First-principles data

GaLaSrO4 [I4mm], biaxial ε_∥ = +0.75%, (110) plane; GGA-PBEsol; volume: 13.3 Å³/atom
SnGeO4 [Cmmm]; GGA-PBEsol; volume: 10.8 Å³/atom
LiPtCoF6 [Cc]; PBE+U; volume: 11.9 Å³/atom
Al2YInN4 [P-42m], biaxial ε_∥ = +1%, (110) plane; PET-OMAD-S (machine-learned potential); volume: 13.5 Å³/atom
Li3Ag2F5 [I4/mmm]; GGA-PBEsol; volume: 10.4 Å³/atom
Sn2Zn2Ti2Zr [Fmmm], biaxial ε_∥ = -2%, (010) plane; PET-OMAD-S (machine-learned potential); volume: 17.4 Å³/atom
Ga6SbBi5 [Cm], uniaxial [010] strain of -4.5%; PET-MAD-S 1.6 (machine-learned potential); volume: 30.9 Å³/atom
ScCuCs2Cl6 [P-3m1]; GGA-PBEsol; volume: 26.7 Å³/atom
PbSc2S4 [Pnma]; MACE-MPA-0 (machine-learned potential); volume: 21.9 Å³/atom [experiment: volume 21.40 Å³/atom (diffraction)]
GeSi3 [P-4m2], biaxial ε_∥ = -1.5%, (100) plane; GFN1-xTB (tight binding); volume: 22.1 Å³/atom
HfZrPb2O6 [Cm]; GGA-PBE; volume: 14.8 Å³/atom
Eu4BC4 [Pbam]; PBE+U; volume: 21.5 Å³/atom
As4N3F3 [C2/m]; GGA-PBEsol; volume: 12.9 Å³/atom
MgZnO2 [Cm]; MACE-MPA-0 (machine-learned potential); volume: 12.3 Å³/atom
CrNaO2 [C2/m], P = 4.5 GPa; PET-OMat-S+D3(BJ) (machine-learned potential); volume: 10.1 Å³/atom
Nb4AgLuO12 [P-1]; PET-MAD-S 1.6 (machine-learned potential); volume: 17.3 Å³/atom